GGA-PBEsol predicts that CaCoNiGe2 (space group I-4m2) has a mean atomic volume of 16 Å3/atom.
PET-OMAD-S (machine-learned potential) gives PbCdSn2Se4 (space group Cccm) a mean atomic volume of 26 Å3/atom.
optB88-vdW gives Cu3NiAl4 (space group P4/mmm) a mean atomic volume of 13 Å3/atom.
PET-MAD-S 1.6 (machine-learned potential) gives Ti2NbGe (space group P21/m) a mean atomic volume of 16 Å3/atom.
GFN1-xTB (tight binding) gives B1 InP a mean atomic volume of 20 Å3/atom. Experiment gives InP (F-43m) a volume of 25.03 Å³/atom (diffraction).
EAM (force field) predicts that Ti2Pt2Pd (space group P4/mbm) has a mean atomic volume of 17 Å3/atom.
PET-MAD-S 1.6 (machine-learned potential) gives GaAl3BAs5 (space group Imm2) a mean atomic volume of 21 Å3/atom.
GGA-PBEsol gives Ra2PdO3 (space group Immm) a mean atomic volume of 18 Å3/atom.
GGA-PBEsol gives Mg6PtAg2 (space group P-3m1) a mean atomic volume of 18 Å3/atom.
rSCAN predicts that CdGa2GeN4 (space group I-42m) has a mean atomic volume of 12 Å3/atom.
r2SCAN meta-GGA gives Pb (space group I41/amd) a mean atomic volume of 32 Å3/atom. Experiment gives Pb (Fm-3m) a volume of 30.32 Å³/atom (diffraction).
r2SCAN meta-GGA predicts that orthorhombic LaYO3 (space group Pnma) has a mean atomic volume of 15 Å3/atom.